With LAK, we obtain for AlBAs2 in I2_12_12_1 (uniaxial strain ε = -3% along [001]) an electron effective mass of 0.40 m_e. Calculations on NiPd2Co2 in R3m with EAM (force field) yield a shear modulus (Hill average) of 56.88 GPa, a Young's modulus (Hill average) of 153.5 GPa, an elastic constant C11 of 266.1 GPa, an elastic constant C12 of 132.5 GPa, an elastic constant C13 of 113.3 GPa and an elastic constant C33 of 276.9 GPa. Calculations on Mo2RuCuAl8 in Pmm2 (-2% biaxial strain in the (001) plane) with DFT-PBEsol yield a volume of 17.0 Å³/atom. Calculations on Nb2Li16N8O in R-3 ((11-20) plane strained biaxially by +0.75%) with DFT-PBE yield a strain normal to the (11-20) plane of -0.436 %. Calculations on an atomically thin sheet of Hf3S5Te (biaxial in-plane strain ε = +6%) with PET-OMat-S+D3(BJ) (machine-learned potential) yield a lowest optical phonon at the zone centre (negative if imaginary) of 50.81 cm⁻¹. Calculations on FeReAs in P-62m (P = 5 GPa) with DFT-PBE yield a volume of 12.9 Å³/atom. With DFT-PBE, we obtain for Ag3Co in P-6m2 ((0001) plane strained biaxially by +1%) a density of states within about 0.2 eV of the Fermi level of 0.729 states/eV per atom, a mean Fermi velocity of 4.452 10⁵ m/s, a spin polarisation near the Fermi level of -58.19 %, a largest spin moment on one atom of 1.865 μB and a mean in-plane stress, positive in tension of 1.787 GPa. With MACE-MPA-0 (machine-learned potential), we obtain for La2YAl3O9 in Cmmm (+1.6% biaxial strain in the (001) plane, other dimensions held) an energy relative to the unstrained cell of 7.734 meV/atom and a mean in-plane stress, positive in tension of 6.894 GPa. With SevenNet-l3i5 (machine-learned potential), we obtain for TiCrN2 in P4/mmm a bulk modulus of 218 GPa. Calculations on NiCo in Fd-3m with MACE-MPA-0 (machine-learned potential) yield an energy relative to the R-3m order of -1.207 meV/atom. With BKS (force field), we obtain for SiO2 in P6222 a volume of 13.8 Å³/atom. In the lab, it shows a volume of 13.23 Å³/atom (diffraction). Calculations on 19H-carborundum (uniaxial strain ε = +1.5% along [0001]) with HSE06@PBE yield a calculated band gap of 2.86 eV. When unstrained SiC (6H, P63mc) is measured, the band gap is 3.0 eV (298 K).